At the vdW-DF-cx level, the (110) surface of Rh5Pt (P4/mmm) (7.6 Å film) (remark: doubtful: it includes the strain energy of another functional's geometry) shows a surface energy of 3.0 J m⁻². According to r2SCAN meta-GGA, a neutral Si vacancy in ZrNiSi (Pnma) (24-atom cell) has an electronic density of states near the Fermi level (within about 0.4 eV) of 0.548 states/eV per atom. At the HSE06 hybrid DFT level, the cubic Nb-Cr compound Nb<sub>3</sub>Cr (110) surface (No. 225) (t<sub>film</sub> = 4.5 Å) shows an electronic density of states near the Fermi level (within about 0.2 eV) of 1.046 states/eV per atom. According to HSE06 hybrid DFT, the (100) surface of V2GeO6 (C2/m) (20.6 Å film) has an electronic density of states near the Fermi level (within about 0.2 eV) of 0.136 states/eV per atom, a spin polarization ratio near the Fermi energy of 100 % and a maximum atom-resolved spin moment of 1.009 μB. According to PET-OMat-S (machine-learned potential), hexagonal Pd<sub>6</sub>Ge<sub>2</sub>As (No. 189) has a volume per atom of 16 Å³ per atom. At the HSE06 hybrid DFT level, TaNi2Si2 (Fmmm) shows a calculated band gap E<sub>g</sub> of 0.0 eV. According to SCAN+rVV10, a neutral Sn vacancy defect (site 1 of 2) in orthorhombic ordered Sn<sub>0.75</sub>Ge<sub>0.25</sub>O<sub>2</sub> (No. 21) (supercell size: 36 atoms, reference: pure elements) (remark: doubtful: it includes the strain energy of another functional's geometry) has a formation enthalpy of 11.7 eV. Measurements on NiSe2 (Pa-3) find a volume of 17.67 Å³/atom (diffraction). According to r2SCAN+rVV10, kullerudite (nickel diselenide) has a volume per atom of 18 Å³ per atom. At the r2SCAN meta-GGA level, the (10-10) surface of hexagonal scandium zinc aluminum germanide (Sc<sub>3</sub>ZnAl<sub>3</sub>Ge<sub>2</sub>) (No. 189) (t<sub>film</sub> = 5.9 Å) shows a calculated band gap E<sub>g</sub> of 0.0 eV. At the r2SCAN meta-GGA level, rhombohedral Pd-Ni compound Pd<sub>3</sub>Ni<sub>4</sub> (No. 160) shows an electronic density of states near the Fermi level (within about 0.2 eV) of 1.003 states/eV per atom, a spin polarization ratio near the Fermi energy of -69.69 % and a maximum atom-resolved spin moment of 1.070 μB. At the r2SCAN meta-GGA level, the tetragonal Nb-Mn compound Nb<sub>8</sub>Mn (100) surface (No. 139) (t<sub>film</sub> = 14.5 Å) shows an avg. NN distance r<sub>NN</sub> of 2.707 Å, a film thickness measured between the outermost atomic centers of 12.71 Å and a shortest interatomic contact of 2.549 Å. At the r2SCAN meta-GGA level, monoclinic tantalum niobium carbide (Ta<sub>4</sub>Nb<sub>2</sub>C<sub>5</sub>) (No. 12) shows an electronic density of states near the Fermi level (within about 0.4 eV) of 0.332 states/eV per atom. At the vdW-DF level, Mn substituting for Ir in IrCoCu2Al6 (P3m1) (1 in 4) (remark: doubtful: it includes the strain energy of another functional's geometry) shows a ΔE<sub>sub</sub> of 2.5 eV. According to DFT-LDA, the (010) surface of monoclinic copper manganese bismuth selenide (CuMnBiSe<sub>3</sub>) (No. 11) (t<sub>film</sub> = 7.9 Å) (remark: not the ground state) has a maximum atom-resolved spin moment of 4.116 μB. At the PBEsol+DMFT level, a neutral Se vacancy defect (site 2 of 2) in rhombohedral lanthanum manganese selenide (LaMn<sub>4</sub>Se<sub>8</sub>) (No. 166) (26-atom supercell) (remark: doubtful: the cells may differ in a second way, such as a distortion that only some of them made, so their differences needn't come from the stated change) shows a maximum PM-phase persistent d-shell moment of 4.210 μB and a maximum instantaneous local moment of a d shell of 4.283 μB. At the HSE06 hybrid DFT level, neutral Li at an interstitial site in CsRbHgF6 (P3m1, #156) (27-atom cell) shows an electronic density of states near the Fermi level (within about 0.4 eV) of 0.560 states/eV per atom.